Computed values

* tetragonal CuPtMg₂ in P4/mmm, No. 123: HSE computed band gap 0.00 eV
* rhombohedral PbIn₂CaCl₆ in R3, No. 146: mBJ computed band gap 3.95 eV
* tetragonal ZrKCs₂OH₅ in I4mm, No. 107, under uniaxial strain of -0.5% in the [100] direction: TASK computed band gap 3.37 eV
* 2H-VTe₂: HSE03 computed band gap 0.20 eV
* rhombohedral Sn₂PbSrO₆ in R3, No. 146, under uniaxial strain of -1.6% in the [0001] direction: DD-r2SCANH+SOC computed band gap 4.30 eV
* kesterite Cu2CdGeSe4 in I-4: HSE computed band gap 1.00 eV [experimental value: Cu2CdGeSe4 (I-42m): band gap 1.29 eV (300 K)]
* monoclinic In₃AlAsSb₃ in Cm, No. 8: GGA-PBEsol (remark: doubtful: the gap is so narrow that the bands may be crossed or inverted) computed band gap 0.03 eV
* orthorhombic BiGaO₄ in Cmmm, No. 65, +4.5% [100]/[001] shear strain: HISS computed band gap 2.41 eV
* B19 MoIr in Pmma: HSE computed band gap 0.00 eV [experimental value: band gap 0 eV (a metal, no gap)]
* cubic AuCuY₂ in Fm-3m, No. 225, constrained to the Y₂CuGa lattice: WC computed band gap 0.00 eV
* Fr3CsBr4I4 in Amm2: HSE computed band gap 2.49 eV
* tetragonal SnPtSr in P4/nmm, No. 129: HSE computed band gap 0.00 eV
* hexagonal Ga₂CuAuO₄ in P-6m2, No. 187, external pressure of 4 GPa: LDA computed band gap 0.30 eV
* monoclinic Br₂ICl in C2/m, No. 12, biaxial ε∥ = +3%, (001) plane: LDA computed band gap 1.19 eV
* HfTiAg in P4/nmm: HSE computed band gap 0.00 eV
* cubic InSc₂Mg in Fm-3m, No. 225: MS-PBEl computed band gap 0.00 eV
* orthorhombic Be₂Cd₂S₃Se in Amm2, No. 38, external pressure of 10 GPa: CAM-B3LYP computed band gap 5.59 eV
* MgCd6SeTe6 in R3m: LDA computed band gap 0.69 eV
* tetragonal Al₃NP₂ in P-4m2, No. 115, under uniaxial strain of +3% in the [001] direction, other dimensions fixed: HSE computed band gap 1.02 eV
* cubic Ca₄O₃ in P-43m, No. 215: AM05 computed band gap 0.74 eV
* TiSiO4 in I-4m2: r²SCAN computed band gap 2.44 eV
* rhombohedral Al₂GaInN₄ in R-3m, No. 166, biaxial ε∥ = -1%, (0001) plane: RS-DDH computed band gap 3.63 eV
* trigonal Be₇CdS₅Se₃ in P3m1, No. 156: HSE computed band gap 2.80 eV
* monoclinic Bi₃GaIn₂ in Cm, No. 8: HSE computed band gap 0.00 eV